Simulation summary

crystal	symmetry	theory	formation energy [eV/atom]	observed
TiSnF6	Fm-3m	r²SCAN	-3.16	-
rhombohedral U₃TmRb₃O₁₂	R3̄m	r²SCAN	-3.15	-
monoclinic SnPO₃F	Cc	PBEsol	-2.10	-
NiAs-type PtSb	P6₃/mmc	r2SCAN+rVV10	-0.42	formation enthalpy -105 kJ/mol (298.15 K, direct synthesis calorimetry)